DFT results

| compound | space group | system | method | remark | result | experimental value |
|---|---|---|---|---|---|---|
| cubic strontium fluoride (311) surface | - | 10.4 Å film | r²SCAN | - | calculated electronic band gap 6.23 eV | - |
| rutile germania (001) surface | P42/mnm | 4.3 Å film | PBE | - | EA 6.23 eV | - |
| GeBi2Te4 | R-3m | sheet, 1 layer | HSE03 | - | EA 4.18 eV | - |
| gadolinium(III) chloride (GdCl3) | P63/m | (0001) surface plane, 4.0 Å film | r²SCAN | - | EA 4.44 eV | - |
| HfMoN2 | P-6 | Zr substituting for Hf (3-fold site), 16.7% Zr | PBEsol | - | density of states within about 0.4 eV of the Fermi energy 0.200 states/eV per atom | - |
| PbCdSe2 (100) surface | Pmn21 | 6.1 Å film | PET-OMat-S (machine-learned potential) | - | specific surface energy 0.42 J/m^2 | - |
| InGaS2 | R3m | sheet, 1 layer | PET-OMAD-S+D3(BJ) (machine-learned potential) | - | cleavage energy Ecl 0.44 J/m^2 | - |
| Si6CN7 | P3 | far pair | PBEsol0 | doubtful: the moment doesn't fit the electron count, so bands are partly filled on this k-mesh | calculated largest energy gap near the Fermi level 3.016 eV; calculated energy separation between the highest filled and lowest empty states 0.000 eV; total magnetic moment per cell 1 Bohr magnetons; largest atomic spin magnetic moment 0.384 Bohr magnetons | - |
| Zr2GeSiO8 | I-4 | Ta incorporated on the Zr sublattice (site 1 of 2), 1 in 4 | PBEsol | doubtful | largest atomic spin magnetic moment 0.673 Bohr magnetons | - |
| 8H-silicon carbide | - | Al incorporated on the Si sublattice (site 1 of 4), 12.5% Al | PBEsol | - | a 3.086 Å; c-axis lattice parameter 20.50 Å; mean distance between the dopant and its 4 nearest neighbours 1.995 Å; volumetric strain based on volume per atom 2.044 % | - |
| WMoS4 | Pmmn | - | MACE-MPA-0+D3(BJ) (machine-learned potential) | - | cell volume per atom 18.0 Å³/atom | - |
| rocksalt thallium(I) bromide (001) surface | - | 13.5 Å film | r2SCAN+SOC | - | calculated direct gap Eg,dir 2.781 eV | bulk TlBr (Pm-3m): smallest direct gap = 3.05 eV (optical) |
| C4Si | R-3m | - | r²SCAN | - | a 2.770 Å; c-axis lattice parameter 34.24 Å | - |
| AlAs | - | (110) film, about 8 Å thick | BLYP | - | EA 3.88 eV | - |
| InGa2As2Sb | P3m1 | (11-20) surface, 4.3 Å film | r2SCAN+D3(BJ) | - | calculated direct gap Eg,dir 1.837 eV | - |
| Cs2LiGaH6 | P-3m1 | - | PET-MAD-S 1.6 (machine-learned potential) | - | cell volume per atom 16.3 Å³/atom | - |